r²SCAN predicts that Y2Au6In [P-3m1] has a volume of 21.1 Å³ per atom.

r²SCAN predicts that orthorhombic La₄Y₃ [Immm] has a volume of 36.5 Å³ per atom.

r²SCAN predicts that Nb3Mo2Ru [P4/mmm] has a volume of 16.4 Å³ per atom.

r²SCAN predicts that AcAuSbH [P3m1] has a volume of 22.5 Å³ per atom.

r²SCAN gives orthorhombic Ca₆Ag₂Zn [Fmmm] a volume of 30.6 Å³ per atom.

r2SCAN+rVV10 gives monoclinic Ba₂I₃Br [C2/m] a volume of 46.8 Å³ per atom.

r²SCAN gives Sr3PdSn3Ge2 [P-62m] a volume of 26.2 Å³ per atom.

r2SCAN+rVV10 predicts that monoclinic Sr₂ScHfAs₄ [P2/m] has a volume of 24.7 Å³ per atom.

r2SCAN+rVV10 gives monoclinic K₃Sr₂PaS₆ [C2/m] a volume of 27.9 Å³ per atom.

r²SCAN gives Ca2Pd3CuSb4 [P-4m2] a volume of 22.4 Å³ per atom.

r²SCAN gives Y2RhB10 [Pbam] a volume of 10.2 Å³ per atom.

r²SCAN gives hexagonal LaPd₂Al [P6₃/mmc] a volume of 20.8 Å³ per atom.

r²SCAN gives cubic ScNi₂ [Fd-3m] a volume of 13.4 Å³ per atom. When ScNi2 (Fd-3m) is measured, the volume is 13.72 Å³/atom (diffraction).

r2SCAN+rVV10 gives orthorhombic Ra₃SrSe₄ [Cmmm] a volume of 37.2 Å³ per atom.

r2SCAN+rVV10 predicts that monoclinic C₁₆H₁₃NO₂S [Cc] has a volume of 9.6 Å³ per atom.

r²SCAN gives monoclinic Ag₂CuTe₂S₆ [C2/m] a volume of 21.5 Å³ per atom.

r2SCAN+rVV10 gives monoclinic LiLaIn₂Cl₆ [C2/m] a volume of 27.8 Å³ per atom.

r2SCAN+rVV10 predicts that monoclinic KThSb₂Se₆ [P2₁/c] has a volume of 27.5 Å³ per atom.

r²SCAN gives monoclinic Ce₂NpHfN₆ [P2₁/c] a volume of 13.7 Å³ per atom.

r2SCAN+U+rVV10 gives triclinic Tl₂MnI₅ [P1] a volume of 38.8 Å³ per atom.

r²SCAN gives Ba3Mg4Ga4 [Immm] a volume of 29.6 Å³ per atom.

r2SCAN+rVV10 predicts that orthorhombic RbKAs [Pmma] has a volume of 38.4 Å³ per atom.

r²SCAN gives ScHf2Zr [Imm2] a volume of 23.0 Å³ per atom.

r²SCAN gives orthorhombic GdCoH₃ [Cmcm] a volume of 9.7 Å³ per atom.